Computed values

[HSE12] AlIr2Cu21 (space group P2/m): density of states within about 0.4 eV of the Fermi level = 0.225 states/eV per atom
[r²SCAN] CoCu4Sn7 (space group Cmm2): density of states within about 0.4 eV of the Fermi level = 0.480 states/eV per atom
[DFT-LDA] RhAg2Cu2Al5 (space group Cm): density of states within about 0.2 eV of the Fermi level = 0.284 states/eV per atom
[GGA-PBEsol] U2PN2 (space group P-3m1): lattice constant a = 3.736 Å, lattice constant c = 6.420 Å, density = 11.45 g/cm³, mean distance to the nearest neighbour = 2.341 Å [experiment: a = 3.802 Å (hexagonal La2O3 type)]
[GGA-PBEsol] NbCu3Al (space group Cmcm), +1.5% uniaxial strain along [001]: density of states within about 0.2 eV of the Fermi level = 0.449 states/eV per atom, energy relative to the unstrained cell = 0.883 meV/atom, uniaxial stress, positive in tension = 1.569 GPa
[r²SCAN+D3(BJ)] Bi3InS2Te4 (space group R3m): hole mass (harmonic mean over directions) = 0.339 m_e
[r²SCANh] CdHfF6 (space group P4/mmm), P4/mmm order with 67% unlike pairs: onset of strong absorption (10 per μm) = 8.029 eV, reflectance at 589 nm = 2.588 %, refractive index at 589 nm = 1.383, extinction coefficient at 589 nm = 0.000, refractive index at 193 nm = 1.498, extinction coefficient at 193 nm = 0.000
[GGA-PBEsol] ordered Cd0.5Zn0.5S0.5Se0.5 (space group R3m), +3.38% shear strain between [1-100] and [0001]: hole mass (harmonic mean over directions) = 0.276 m_e, energy relative to the unstrained cell = 1.468 meV/atom, shear stress = 0.591 GPa
[r²SCAN] Cs2CrO3 (space group Cmce): magnetic moment = 0.00 μB/atom
[r²SCAN+D3(BJ)] Mo3ReS6Te2 (space group Cm), at 6 GPa: volume = 18.0 Å³/atom
[r²SCANh] ordered In0.25Ga0.375Al0.375N (space group P3m1): calculated smallest direct gap = 2.130 eV
[r²SCAN0] Cs2TlCl5 (space group I4mm), -0.75% uniaxial strain along [110]: calculated smallest direct gap = 4.618 eV, energy relative to the unstrained cell = 0.108 meV/atom, uniaxial stress, positive in tension = -0.079 GPa
[HSE12s] Pb2FeTaO6 (space group Pmm2), +2% uniaxial strain along [001], other dimensions held (remark: not the ground state): largest spin moment on one atom = 4.315 μB [experiment: unstrained Pb2FeTaO6 (alloy, R3m): ordered moment = 3.08 μB (for Fe, 10 K, neutron powder diffraction)]
[GGA-PBEsol] TaP (space group Cmcm), +2% biaxial strain in the (001) plane: reflectance at 589 nm = 53.59 %, refractive index at 589 nm = 3.506, refractive index at 193 nm = 2.239, extinction coefficient at 193 nm = 2.566
[r²SCAN] KAlSe2 (space group I-42d): calculated band gap = 3.38 eV
[PBEsol+D3(BJ)] antifluorite Mg2C, -1.5% biaxial strain in the (001) plane: hole mass (harmonic mean over directions) = 0.694 m_e, energy relative to the unstrained cell = 5.856 meV/atom, mean in-plane stress, positive in tension = -4.865 GPa